compound	space group	system	functional	remark	formation energy [eV/atom]	lab value
ordered Ga0.4Al0.6P	Cm	-	DFT (r2SCAN)	-	-0.7	-
OsSnS	Pmn2_1	-	DFT-PBE	doubtful: it includes the strain energy of another functional's geometry	-0.1	-
ZnCd3S3Se	Cm	-	optB88-vdW	-	-0.8	-
MgRuO3	R3c	-	DFT-PBE	-	-1.6	-
rock-salt CsCl	Fm-3m	-	DFT-PBEsol	-	-2.0	CsCl (Pm-3m): formation enthalpy = -443.04 kJ/mol (298 K)
Cu2AgTeS3Cl	Cm	-	AM05	-	-0.1	-
ordered Mg0.8Zn0.2O	I4/m	-	DFT-PBE	doubtful: it includes the strain energy of another functional's geometry	-2.3	-
1T-HfSe2	P-3m1	-	rev-vdW-DF2	doubtful: it includes the strain energy of another functional's geometry	-1.4	-
Pb8C6SnGe	F-43m	-	DFT-PBEsol	doubtful: it includes the strain energy of another functional's geometry	1.4	-
Sb2ScFeO6	R3m	-	DFT (LDA)	not the ground state	-1.9	-
Ga2Ge2O7	C2/c	-	SevenNet-l3i5 (machine-learned potential)	-	-1.7	-
HfNbS4	P2/m	-	PET-OMAD-S (machine-learned potential)	doubtful: it includes the strain energy of another functional's geometry	-1.3	-
Fe4Ni	Fmmm	-	DFT-PBEsol	doubtful: it includes the strain energy of another functional's geometry	0.0	-
Ca2Y2CAs2	P-6m2	-	SevenNet-l3i5 (machine-learned potential)	-	-0.7	-
Sc2O3	R-3c	-	DFT-PBEsol	-	-3.6	Sc2O3 (Ia-3): formation enthalpy = -1908 kJ/mol (298 K, Kubaschewski thermochemical tables)
chalcopyrite CuAlS2	-	-	DFT (r2SCAN)	-	-1.0	-
YIn3As2Br6	Fmmm	-	WC	-	-0.8	-
AlHf2NbO8	I-4	-	SevenNet-l3i5 (machine-learned potential)	-	-3.1	-
Ba2SrPbO	P4/mmm	-	DFT-PBE	-	-1.4	-
Mg2SiSe6S	R3	two-dimensional crystal, layer number N = 1	PET-OMat-S (machine-learned potential)	doubtful: it includes the strain energy of another functional's geometry	-0.5	-
Pt3S2Se4	C2/m	-	rev-vdW-DF2	-	-0.4	-
TiPtGe2	Pmc21	-	DFT-PBE	-	-0.4	-
4Hb-TaSe2	P6_3/mmc	-	DFT (LDA)	doubtful: it includes the strain energy of another functional's geometry	-0.8	-
WTaS3Se	Pm	-	DFT (r2SCAN)	doubtful: it includes the strain energy of another functional's geometry	-1.0	-
Cs3AuGe4	Pmmn	-	PW91	doubtful: it includes the strain energy of another functional's geometry	-0.3	-
NiPtSi	P-62m	-	DFT (LDA)	doubtful: it includes the strain energy of another functional's geometry	-0.6	-
Li4Mg2Ag8ZnCd	P2/m	-	DFT (LDA)	doubtful: it includes the strain energy of another functional's geometry	-0.2	-
ordered W0.5Mo0.5O3	Pmn2_1	two-dimensional crystal, layer number N = 1	r²SCAN+rVV10	-	-2.1	-
SnSi2Ge3	Imm2	-	DFT-PBE	doubtful: it includes the strain energy of another functional's geometry	0.1	-
SrCaMg4	P63mc	-	PBEsol+D3(BJ)	doubtful: it includes the strain energy of another functional's geometry	-0.1	-
La3Ag3AuSn4	Cm	-	PET-MAD-S 1.6 (machine-learned potential)	-	-0.7	-
ordered AlAs0.25P0.75	P-43m	-	PET-MAD-S 1.6+D3(BJ) (machine-learned potential)	-	-0.7	-